DFT results

formula, symmetry, system, theory, remark, result, measured
LaCoAl2, Cmmm, -, PET-OMat-S (machine-learned potential), -, formation energy -0.41 eV/atom, -
GaAlO3, R-3, +1.6% equibiaxial strain in (0001), GGA-PBE, -, lattice constant a 5.008 Å; lattice constant c 13.28 Å; density 4.999 g/cm³; mean distance to the nearest neighbour 1.918 Å; shortest distance from Ga to its first shell of neighbours 1.950 Å; longest distance from Ga to its first shell of neighbours 2.143 Å, -
ordered Ta0.2Nb0.8N, Amm2, +2.25% equibiaxial strain in (001), PET-OMat-S (machine-learned potential), -, volume 11.4 Å³/atom, -
Mg3Zn4S3Se4, Imm2, -1.5% equibiaxial strain in (001), GGA-PBEsol, -, computed band gap 1.80 eV, -
TiWMo2Se6Te2, Cm, +0.5% biaxial strain in the (100) plane, optB88-vdW, -, computed band gap 0.00 eV, -
TaAg3, Pm-3m, +1.5% uniaxial deformation along [111], EAM (force field), -, volume 17.2 Å³/atom, -
LaGd3S6, P3m1, -, MACE-MPA-0 (machine-learned potential), -, shear modulus (Hill average) 17.58 GPa; Young's modulus (Hill average) 48.41 GPa; elastic constant C11 96.12 GPa; elastic constant C12 61.73 GPa; elastic constant C13 53.97 GPa; elastic constant C33 70.47 GPa, -
TaWMoN3, P-6m2, -, GGA-PBEsol, -, volume 10.2 Å³/atom, -
Os, P63/mmc, -, PET-OMat-S (machine-learned potential), -, shear modulus (Hill average) 240.7 GPa; Young's modulus (Hill average) 597.2 GPa; elastic constant C11 686.4 GPa; elastic constant C12 220.7 GPa; elastic constant C13 213.1 GPa; elastic constant C33 792.6 GPa, "shear modulus = 275.2 GPa (single crystal, Hill average of measured single-crystal constants), Young's modulus = 620 GPa (hexagonal, 298 K), C11 = 749.5 GPa (single crystal, 300 K), C12 = 229.9 GPa (single crystal, 300 K), C13 = 217.8 GPa (single crystal, 300 K), C33 = 819.9 GPa (single crystal, 300 K)"
HfZrSnO6, P3m1, at a pressure of 10 GPa, GGA-PBE, -, electron effective mass 0.77 m_e, -
Co2InSb, P21, at a pressure of 4 GPa, WC, doubtful, density of states within about 0.2 eV of the Fermi level 0.495 states/eV per atom, -
Ta3VO10, Pm, +1% biaxial strain in the (001) plane, GGA-PBE, -, volume 13.9 Å³/atom, -
antimony tetroxide, P42/mnm, -, GGA-PBE, doubtful: it includes the strain energy of another functional's geometry, energy relative to the C2/c structure 124.7 meV/atom, -
CeO, Fm-3m, -, MS2, -, volume 15.0 Å³/atom, -
sinoite (disilicon dinitride oxide), -, -, GGA-PBE, -, lattice constant a 8.966 Å; lattice constant b 5.549 Å; lattice constant c 4.898 Å; density 2.731 g/cm³; mean distance to the nearest neighbour 1.677 Å; shortest distance from O to its first shell of neighbours 1.639 Å, "a = 8.843, b = 5.473, c = 4.835 Å (on the paper's own axes), density = 2.8 g/cm³ (theoretical (fully dense) density)"
ScBP2, C2/m, -, GGA-PBEsol, -, formation energy -0.68 eV/atom, -
AuCoSn8, C222, -, optB88-vdW, -, formation energy -0.07 eV/atom, -
Ga5AlN2P4, Cm, -2% uniaxial deformation along [010], GGA-PBEsol, doubtful: the gap is so narrow that the bands may be crossed or inverted, computed smallest direct gap 0.138 eV, -
GaB3As2Sb2, P3m1, at a pressure of 4 GPa, PET-OMAD-S (machine-learned potential), -, volume 17.2 Å³/atom, -
zinc oxide, P42/mmc, -, rigid-ion Morse (force field), -, lowest optical phonon at the zone centre (negative if imaginary) 103.4 cm⁻¹, -
Ga2Al2NSb3, Pm, -, GGA-PBEsol, -, formation energy -0.02 eV/atom, -
Ca2YInTe5, P21, -, GGA-PBE, without LO-TO splitting, highest zone-center phonon 204 cm-1, -
FeCo2Pt, P2/m, -, GGA-PBEsol, -, density of states within about 0.2 eV of the Fermi level 0.911 states/eV per atom; mean Fermi velocity 2.976 10⁵ m/s; spin polarisation near the Fermi level -59.50 %; largest spin moment on one atom 2.660 μB, -
MgCo2Sn2S2, C2/m, -, GGA-PBE, -, density of states within about 0.2 eV of the Fermi level 0.483 states/eV per atom; spin polarisation near the Fermi level 5.71 %; largest spin moment on one atom 0.476 μB, -
TaSbO5, C2/m, -, GGA-PBE, -, density 6.425 g/cm³; mean distance to the nearest neighbour 1.948 Å; lattice constant a 7.825 Å; lattice constant b 7.718 Å; lattice constant c 6.830 Å; β of the conventional cell 106.4 °, -
MgCoO2, R-3m, at a pressure of 8 GPa, PW91, -, density of states at the Fermi level 0.627 states/eV per atom; mean Fermi velocity 1.476 10⁵ m/s; spin polarisation near the Fermi level -100 %; largest spin moment on one atom 2.537 μB, -
Zr4PtZn, C2/m, +2% equibiaxial strain in (001), MACE-MPA-0 (machine-learned potential), -, "energy relative to the unstrained cell 8.375 meV/atom; mean in-plane stress, positive in tension 3.136 GPa", -
BaLuAl4Ge4, P2/m, -, SevenNet-0 (machine-learned potential), without LO-TO splitting, highest zone-center phonon 280 cm-1, -
HfSiC2, P63mc, -, GGA-PBEsol, -, hole mass (harmonic mean over directions) 0.382 m_e; shear modulus (Hill average) 56.13 GPa; Young's modulus (Hill average) 152.0 GPa; elastic constant C11 291.6 GPa; elastic constant C12 101.9 GPa, -
RbPbI2Br, P4/mmm, at a pressure of 1 GPa, PBE+D3, -, hole mass (harmonic mean over directions) 0.085 m_e, -
SrHfCO, R3m, "ε_biax = -2.4% in the (0001) plane, all other strains zero", GGA-PBE, -, "energy relative to the unstrained cell 18.93 meV/atom; mean in-plane stress, positive in tension -8.602 GPa", -
GaAlPAs, Pmm2, -1.6% uniaxial deformation along [010], GFN1-xTB (tight binding), -, "energy relative to the unstrained cell 1.670 meV/atom; uniaxial stress, positive in tension -1.542 GPa", -